[PET-MAD-S 1.6 (machine-learned potential)] PtCu₂ (No. 12): average volume per atom = 13.0 Å³ per atom
[GGA-PBEsol] PdAuSn₈ (No. 21): average volume per atom = 24.2 Å³ per atom
[PBE+D4] Sb₂Se₃ (No. 62): average volume per atom = 26.4 Å³ per atom [measured: volume 26.92 Å³/atom (diffraction)]
[GGA-PBEsol] ordered Ga₀.₅Al₀.₅As₀.₅P₀.₅ (No. 26): average volume per atom = 21.5 Å³ per atom
[optB88-vdW] ordered Sn₀.₂Si₀.₈C (No. 8): average volume per atom = 11.5 Å³ per atom
[r²SCAN+D3(BJ)] MoSeTe (No. 164): average volume per atom = 22.9 Å³ per atom
[PET-OMAD-S (machine-learned potential)] BaAl₄ (No. 139): average volume per atom = 22.9 Å³ per atom
[GGA-PBE] hcp Pb (P63/mmc): average volume per atom = 31.7 Å³ per atom [measured: volume 29.31 Å³/atom (diffraction)]